Calculated properties

We ran DFT-r2SCAN on W₂CoIr₃ [R3̄m] (remark: not the ground state; doubtful) and found that its V/N is 14.5 A^3/atom.
When LaNi3ZnAl [P2/m] is calculated with MACE-MPA-0 (machine-learned potential), the V/N is 15.8 A^3/atom.
When Al₄PAs₃ [I4̄2m] is calculated with DFT-PBEsol, the V/N is 22.3 A^3/atom.
We ran vdW-DF on TaW2Nb [F-43m] and found that its V/N is 17.4 A^3/atom.
When BaSrCa₂Bi₂O [I4mm] is calculated with DFT-r2SCAN, the V/N is 30.3 A^3/atom.
We ran DFT (LDA) on HfRhPtIn [I-4m2] and found that its V/N is 16.3 A^3/atom.
We ran MACE-MPA-0+D3(BJ) (machine-learned potential) on CsZnCdBO₃Cl₂ [R3] and found that its V/N is 24.6 A^3/atom.
When aluminum monoxycarbide [I4̄2d] is calculated with MACE-MPA-0 (machine-learned potential), the V/N is 11.5 A^3/atom.
We ran DFT-r2SCAN on Rb2MnSnS4 [I-42m] and found that its V/N is 27.0 A^3/atom.
When Sn₃Sb₂Se₆ [P3̄1m] is calculated with PET-OMAD-S (machine-learned potential), the V/N is 27.8 A^3/atom.
When Al₄SiGe₃P₄ [Cm] ((001)-plane biaxial strain: -1%) is calculated with DFT-r2SCAN, the V/N is 20.9 A^3/atom.
We ran DFT (LDA) on Al4SiC4 [P63mc] (+1.5% uniaxial strain along [11-20]) and found that its V/N is 10.9 A^3/atom. Measurements on unstrained Al4SiC4 (P63mc) find a volume of 11.20 Å³/atom (298 K, diffraction).
We ran HSE06+D3(BJ) on BiInSb₂S₆ [R3m] and found that its V/N is 23.0 A^3/atom.
When Ca₄ZnCdAs₄ [Cm] is calculated with PET-OMat-S (machine-learned potential), the V/N is 25.1 A^3/atom.
When MoPt2-type WPt₂ (at a pressure of 4 GPa) is calculated with HISS, the V/N is 14.7 A^3/atom.
When Mg₂SnGeN₄ [Pmn2₁] is calculated with DFT (LDA), the V/N is 12.6 A^3/atom.